Computed values

hexagonal La2O3 (space group P-3m1); r2SCAN; density: 6.58 g/cm^3; signed distance to the hull of all other phases (positive above): -448 meV/atom; cohesive energy: 6.96 eV atom⁻¹; vs lab value: density 6.51 g/cm³ (hexagonal, X-ray), cohesive energy 7.052 eV per atom (heats of formation)
cubic CuSi2 (space group Fm-3m), (311)-oriented surface; r2SCAN; surface energy per unit area: 0.77 J/m2
trigonal LiY6Al3Se14 (space group P3), (2-1-11)-oriented surface; r2SCAN+rVV10; surface energy per unit area: 0.74 J/m2
tetragonal Hf2SnO6 (space group P4_2/mnm); HSE06; ΔHf: -2.94 eV atom⁻¹
tetragonal AgAu2Ge2Si3P6 (space group I-42m), (211)-oriented surface; r2SCAN (remark: may be polar); surface energy per unit area: 0.95 J/m2
LuN (space group Fm-3m); HSE06; net spin moment: 0.00 μB per atom
trigonal Zr2N2S (space group P-3m1); r2SCAN+rVV10; ΔHf: -2.03 eV atom⁻¹
monoclinic Ni2Rh2Ir (space group C2/m); LDA; average volume per atom: 12.1 Å^3/atom
cubic Sc8CAs6 (space group Fm-3m); a learned potential, quasi-harmonic to first order, on a structure that the potential relaxed and DFT didn't; MLIP-predicted c-axis CTE at 300 K: 9.4 ppm/K
rhombohedral GeSe (space group R3m); HSE06; calculated smallest valence-to-conduction band separation at the same k-point: 0.86 eV; vs lab value: GeSe (Pnma): smallest direct gap 1.15 eV (single crystal, room-temperature absorption)
trigonal HfTeS (space group P-3m1); r2SCAN; r2SCAN logarithmically averaged phonon energy ħω_log: 10.9 meV; λ⟨ω²⟩: 54 meV²
hexagonal Tl3TaS2 (space group P-6m2); r2SCAN+rVV10; average volume per atom: 23.9 Å^3/atom
monoclinic SnNbO4 (space group Cm); an independent-particle absorption spectrum (r2SCAN+rVV10, shifted to HSE06's gap); calculated optical absorption edge minus bandgap: 0.42 eV; Δn at 589 nm: 0.029; refractive index at a wavelength of 589 nm: 2.51
trigonal YCrTeO6 (space group P-31c), (0001)-oriented surface; r2SCAN+U; surface energy per unit area: 1.51 J/m2
tetragonal CdIn (space group P4/nmm); r2SCAN+rVV10; density: 8.10 g/cm^3; signed distance to the hull of all other phases (positive above): 22 meV/atom; cohesive energy: 1.97 eV atom⁻¹; electronic density of states at the Fermi level N(EF): 0.36 per eV per atom
TiNbS4 (space group C2/m); r2SCAN; spin polarization of the current (negative for minority spin): 0.00 %; minimum plasma frequency over all directions: 1.46 eV; maximum directional plasma frequency ωp,max: 4.38 eV; bulk resistivity times mean free path, ρ0λ: 20.0 10⁻¹⁶ Ω m²; ρ × λ (best axis): 12.9 10⁻¹⁶ Ω m²; product of bulk resistivity and mean free path along the least favourable axis: 109.2 10⁻¹⁶ Ω m²
trigonal Ba2NiTeO6 (space group P-3m1); r2SCAN+U; largest local moment: 1.74 μ_B; magnetization: 0.00 T; energy of the lowest non-ferromagnetic order relative to the ferromagnetic state: -12 meV per magnetic atom
tetragonal Li2LaY2Ga (space group P4/mmm); r2SCAN (remark: the magnetic order is undecided); net spin moment: 0.09 μB per atom
orthorhombic CsLaSiO4 (space group P2_12_12_1); r2SCAN; density: 5.33 g/cm^3
orthorhombic RbBa3O2 (space group Cmcm); r2SCAN; average volume per atom: 54.4 Å^3/atom
hexagonal Zr3RhIr2In3 (space group P-62m); r2SCAN; elastic shear modulus: 60 GPa; Young's modulus (Y): 160 GPa
trigonal In2GaGeS3 (space group P-3m1); HSE06+D3; calculated smallest valence-to-conduction band separation at the same k-point: 0.79 eV; calculated band-gap energy (incl. SOC): 0.68 eV; density: 4.70 g/cm^3; signed distance to the hull of all other phases (positive above): 45 meV/atom
cubic Ba2BiZnO6 (space group Fm-3m); r2SCAN; ΔHf: -1.90 eV atom⁻¹
monoclinic CaCuZnTa2N5 (space group Cc), (100)-oriented surface; r2SCAN; surface energy per unit area: 0.92 J/m2